DFT results

* WMoGe (P3m1, no. 156): PBE (remark: doubtful) density of electronic states g(E) within roughly 0.2 eV on either side of the Fermi level 0.720 states/eV per atom
* aluminum arsenide, under uniaxial strain of +3% in the [001] direction: LDA strain energy 5.005 meV per atom, uniaxial stress σ (positive in tension) 2.476 GPa
* zincblende copper(I) bromide: r2SCAN unit-cell edge length a 5.658 Å, density 5.262 g/cm³, average nearest-neighbor distance ⟨dNN⟩ 2.450 Å [experimental value: a = 5.692 Å (sphalerite, 300 K), density = 5 g/cm³]
* Pd2CuIn (P3m1): PET-OMat-S (machine-learned potential) elastic stiffness c44 41.52 GPa, Hill-averaged Poisson ratio 0.379, longitudinal sound speed in the polycrystalline material 3.874 km s⁻¹, transverse wave speed cT in a polycrystalline solid 1.711 km s⁻¹, Debye temperature from elastic constants 226.2 K
* TiTaNb2N4 (P4mm, no. 99), in the HfTaNb2N4 lattice: PBEsol density of electronic states g(E) within roughly 0.2 eV on either side of the Fermi level 0.468 states/eV per atom
* ordered In0.5Ga0.5N (P3m1, no. 156), under biaxial strain of -3% in the (0001) plane: PBEsol on HSE06 bands + spin-orbit coupling 300 K electron mobility averaged over x, y and z 1495 cm² V⁻¹ s⁻¹, electron mobility at 300 K averaged over directions in the strained plane 1302 cm² V⁻¹ s⁻¹, electron mobility μ⊥ (perpendicular to the strained plane, T = 300 K) 1882 cm² V⁻¹ s⁻¹, hole mobility μh at 300 K (averaged over directions) 46.46 cm² V⁻¹ s⁻¹, μh (strain-plane average, 300 K) 53.86 cm² V⁻¹ s⁻¹, μh (300 K, perpendicular to the strained plane) 31.64 cm² V⁻¹ s⁻¹
* cubic boron arsenide, pressurized to 3 GPa: PBE0@PBE calculated bandgap energy 2.4 eV [experimental value: BAs (zincblende, F-43m) at ambient pressure: band gap = 1.83 eV (single crystal, UV-Vis transmission)]
* WMoAgAl5 (P4/mmm, no. 123): PBEsol compression modulus 155 GPa
* ordered Ga0.5Al0.5As (P-4m2, no. 115): PBEsol modulus of rigidity (Hill average) 41.26 GPa, E_VRH 103.7 GPa, Hill-averaged Poisson ratio 0.256, HV (empirical estimate) 6.231 GPa, longitudinal sound speed in the polycrystalline material 5.300 km s⁻¹
* LuBi2O4Br (P4/mmm): PBE average volume per atom 18 Å3/atom [experimental value: volume = 16.82 Å³/atom (diffraction)]
* MgGeN2 (R-3m): PET-MAD-S 1.6+D3(BJ) (machine-learned potential) compression modulus 216 GPa
* RbLaS2 (R-3m, no. 166): PBEsol calculated minimum vertical band gap 2.705 eV